GGA-PBEsol gives half-Heusler HfPtGe (+1% isotropic strain within the (110) plane) a bulk elastic modulus of 156 GPa.
GGA-PBEsol predicts that NaYSe2 (space group R-3m) (-0.8% biaxial strain in the (0001) plane) has a bulk elastic modulus of 43 GPa.
GGA-PBEsol gives A15 Mo₃Ge a bulk elastic modulus of 258 GPa.
PET-OMAD-S (machine-learned potential) predicts that hexagonal RhAl₃ (space group P-6m2, #187) has a bulk elastic modulus of 99 GPa.
GGA-PBEsol gives rock-salt PbSe (space group Fm-3m) a bulk elastic modulus of 54 GPa. Measurements on PbSe (Fm-3m) find a bulk modulus of 48.5 GPa.
GGA-PBEsol predicts that cubic BAs (space group F-43m) (at 5 GPa) has a bulk elastic modulus of 159 GPa. In experiments on BAs (cubic, F-43m) at ambient pressure, the bulk modulus is 148 GPa.
PET-OMat-S (machine-learned potential) gives trigonal TiMoN (space group P3m1, #156) a bulk elastic modulus of 224 GPa.
GGA-PBEsol gives RuIrAgCu (space group P3m1) a bulk elastic modulus of 220 GPa.
GGA-PBEsol predicts that orthorhombic MgSe (space group Cmc2₁, #36) has a bulk elastic modulus of 48 GPa. When MgSe (Fm-3m) is measured, the bulk modulus is 62.8 GPa (powder, energy-dispersive X-ray diffraction under pressure).
PET-MAD-S 1.6 (machine-learned potential) predicts that h-ScN (space group P63/mmc) has a bulk elastic modulus of 155 GPa. As measured, ScN (Fm-3m) has a bulk modulus of 221 GPa (powder, synchrotron XRD in a diamond anvil cell to 53.9 GPa).
LDA gives cubic K₄HI₃ (space group Pm-3m, #221) a bulk elastic modulus of 16 GPa.
EAM (force field) predicts that trigonal AgCuAl₂ (space group P3m1, #156) (remark: doubtful: it relaxed to a cell whose proportions differ from the given one's by over 8%) has a bulk elastic modulus of 101 GPa.
GGA-PBEsol predicts that cubic YP (space group Fm-3m, #225) has a bulk elastic modulus of 92 GPa.
GGA-PBEsol gives tetragonal Al₂PSb (space group P-4m2, #115) (+2% uniaxial deformation along [100]) a bulk elastic modulus of 65 GPa.
GGA-PBEsol predicts that tetragonal CaPb (space group P4/mmm, #123) has a bulk elastic modulus of 38 GPa.
PET-OMAD-S (machine-learned potential) gives body-centered cubic Ba a bulk elastic modulus of 7 GPa. Measurements on it find a bulk modulus of 9.76 GPa (bcc, 293 K).